SevenNet-0+D3(BJ) (machine-learned potential) gives Zr<sub>2</sub>ScLiO<sub>6</sub> (R3) an elastic constant C44 of 66.96 GPa, a Poisson's ratio (Hill average) of 0.283, a longitudinal speed of sound in a polycrystal of 6.746 km/s, a transverse speed of sound in a polycrystal of 3.714 km/s and an elastic Debye temperature of 537.7 K.

PBEsol+SOC predicts that NbCrSrBaO<sub>6</sub> (F-43m) (ferromagnetically ordered) has a net moment of 0.30 μB/atom.

MACE-MPA-0 (machine-learned potential) gives Hf4Pt4Zn3Cd (P-1) a volume of 17.6 Å³/atom.

PBEsol gives CuAu<sub>2</sub>Y<sub>3</sub>Mg<sub>3</sub> (P-62m) a density of states within about 0.2 eV of the Fermi level of 0.778 states/eV per atom.

PBEsol predicts that Au<sub>2</sub>NaK<sub>3</sub>Sb<sub>2</sub> (Pm) has a lattice constant a of 6.198 Å, a lattice constant b of 6.244 Å, a lattice constant c of 6.651 Å, a density of 5.213 g/cm³, a mean distance to the nearest neighbour of 3.048 Å and a β of the conventional cell of 105.7 °.

r2SCAN gives ReSTe (F-43m) (uniaxially strained by +1.5% along [110]) (remark: doubtful: the gap is so narrow that the bands may be crossed or inverted) a calculated smallest direct gap of 0.673 eV.

rev-vdW-DF2 predicts that InBi2 (P6/mmm) has a density of states within about 0.2 eV of the Fermi level of 0.519 states/eV per atom.

PBEsol gives LaPt4Ag (F-43m) an energy of formation of -0.70 eV/atom.

PBEsol predicts that Ru8Ni (I4/mmm) has a density of 12.23 g/cm³, a mean distance to the nearest neighbour of 2.638 Å, a lattice constant a of 7.939 Å, a lattice constant c of 3.735 Å and a mean distance from the Ru site to its 12 nearest neighbours of 2.644 Å.

r2SCAN predicts that Fe<sub>3</sub>WSi<sub>2</sub> (P4/mmm) (at 12 gigapascals) has a change in volume of -3.697 %.

r2SCAN predicts that Zn<sub>2</sub>Pb<sub>4</sub>MgTe<sub>7</sub> (Imm2) has a calculated band gap of 0.55 eV.

GW (G0W0 from r2SCAN) predicts that CaSbAsO<sub>6</sub> (P-31m) (at the lattice parameters of SrSbAsO<sub>6</sub>) has a calculated band gap of 5.22 eV.

r2SCAN predicts that Pd<sub>4</sub>NiIr (Amm2) ((001)-plane biaxial strain: +1.5%) has a net moment of 0.49 μB/atom.

PBEsol gives GaPu (I4/mmm) (uniaxially strained by +2.25% along [110]) a net moment of 2.70 μB/atom.

r2SCAN gives Ag<sub>3</sub>GeS<sub>4</sub> (Pmn2<sub>1</sub>) (+2% uniaxial deformation along [001], cell otherwise fixed) a reflectance at 589 nm of 13.43 %, a refractive index at 589 nm of 2.136, an extinction coefficient at 589 nm of 0.184, a refractive index at 193 nm of 2.241 and an extinction coefficient at 193 nm of 1.401.

LDA predicts that ZrTiO4 (R-3m) has a calculated band gap of 1.49 eV. In experiments on ZrTiO4 (alloy, Pbcn), the band gap is 3.65 eV (diffuse reflectance at room temperature).

DD-RSH-CAM predicts that GeCl2Br2 (C2/c) has a calculated band gap of 6.88 eV.

r2SCAN+SOC predicts that GaV<sub>2</sub>C (R-3m) (remark: doubtful: it includes the strain energy of another functional's geometry) has an energy of formation of -0.54 eV/atom.

N12 gives Co<sub>4</sub>V<sub>3</sub>ZrGe<sub>4</sub> (Pm) (at the lattice parameters of V<sub>3</sub>WCo<sub>4</sub>Ge<sub>4</sub>) a density of states within about 0.4 eV of the Fermi level of 0.862 states/eV per atom.

HSE06 gives CsK3S2 (I-42d) a calculated band gap of 3.03 eV.

PBEsol predicts that Hf<sub>2</sub>NbSiC<sub>4</sub> (P3m1) has a density of states within about 0.2 eV of the Fermi level of 0.407 states/eV per atom.

r2SCAN+D3(BJ) gives VSeS (R-3m) (at the lattice parameters of TaSeS) a net moment of 0.35 μB/atom.

optB88-vdW predicts that LiHSe (Cc) has a calculated band gap of 2.87 eV.

PBEsol predicts that Hf2Ir2Co2InGa (P-4m2) has a volume of 15.3 Å³/atom.